Computed values

AgCuSn2 (P-3m1) by PBEsol → V/N 20.3 Å^3/atom
Li5Sn2 (R-3m) by r²SCAN → V/N 18.0 Å^3/atom [experimental value: volume 18.37 Å³/atom (diffraction)]
GaCaSiH (P3m1) by r²SCAN → V/N 17.2 Å^3/atom [experimental value: volume 17.26 Å³/atom (diffraction)]
NaCl-type KI by r²SCAN+rVV10 → V/N 43.2 Å^3/atom [experimental value: volume 44.09 Å³/atom (diffraction)]
C (Fd-3m), -0.8% biaxial strain in the (001) plane by GFN1-xTB (tight binding) → V/N 5.5 Å^3/atom [experimental value: unstrained C (Fd-3m): volume 5.67 Å³/atom (293 K, diffraction)]
PbGaSiH (P3m1) by r²SCAN (remark: doubtful: it relaxed to a cell whose proportions differ from the given one's by over 8%) → V/N 19.1 Å^3/atom
rock-salt CsCl by LDA → V/N 38.0 Å^3/atom [experimental value: volume 43.24 Å³/atom (diffraction)]
NaAsCO (R3m) by vdW-DF-C09 (remark: doubtful: it relaxed to a cell whose proportions differ from the given one's by over 8%) → V/N 26.6 Å^3/atom